DFT-r2SCAN run on cesium calcium nickel bromide (Cs2CaNiBr6) (P-6m2, #187) finished: maximum local magnetic moment = 1.56 μB, Js = 0.00 T, energy by which FM order is favored over the best competing order = -3 meV per magnetic atom
r2SCAN+U run on Na3Fe2O5 (P-1) finished: maximum local magnetic moment = 3.95 μB, Js = 0.53 T, energy by which FM order is favored over the best competing order = -20.9 meV per magnetic atom
DFT-r2SCAN run on barium niobium molybdenum oxide (Ba3Nb2Mo2O13) (I4/mmm, #139) finished: maximum local magnetic moment = 0.29 μB, Js = 0.02 T, abs(P(EF)) = 27 %, energy by which FM order is favored over the best competing order = -22 meV per magnetic atom
DFT-r2SCAN run on cubic EuNbO3 finished: maximum local magnetic moment = 6.84 μB, Js = 1.23 T, abs(P(EF)) = 11 %, energy by which FM order is favored over the best competing order = 2 meV per magnetic atom
r2SCAN+rVV10 run on CuZn(OH)2F2 (Fdd2, #43) finished: maximum local magnetic moment = 0.68 μB, Js = 0.00 T, energy by which FM order is favored over the best competing order = -22 meV per magnetic atom
r2SCAN+U+rVV10 run on sodium manganese oxide (NaMnO2) (P21/m, #11) finished: maximum local magnetic moment = 3.27 μB, Js = 0.00 T, energy by which FM order is favored over the best competing order = -61.4 meV per magnetic atom [measured: NaMnO2 (C2/m): ordered moment 2.92 μB (for Mn)]
r2SCAN+U run on calcium iron oxide (Ca7Fe2O9) (Cm, #8) (remark: the magnetic order is undecided) finished: maximum local magnetic moment = 3.50 μB, Js = 0.40 T, energy by which FM order is favored over the best competing order = 0.0 meV per magnetic atom
DFT-r2SCAN run on barium vanadium nitride (BaVN2) (P4/nmm, #129) finished: maximum local magnetic moment = 0.73 μB